Calculated properties

Compound	Method	Volume [Å³/atom]	experiment
B1 strontium sulfide	DFT-PBE	27.9	volume 27.27 Å³/atom (diffraction)